{"formula": "AlGa6AsSb6", "sg": "#44", "xc": "DFT-HSE06", "volume per atom [Å³ per atom]": 28}
{"formula": "AlSiS3", "sg": "P-31m", "xc": "DFT-PBEsol", "volume per atom [Å³ per atom]": 19}
{"formula": "ordered Na0.5Li1.5Se", "sg": "#115", "xc": "DFT-r2SCAN", "volume per atom [Å³ per atom]": 20}
{"formula": "ZnLiGe", "sg": "#216", "xc": "DFT-HSE06", "volume per atom [Å³ per atom]": 17, "lab value": "ZnLiGe (P-6m2): volume 16.49 Å³/atom (diffraction)"}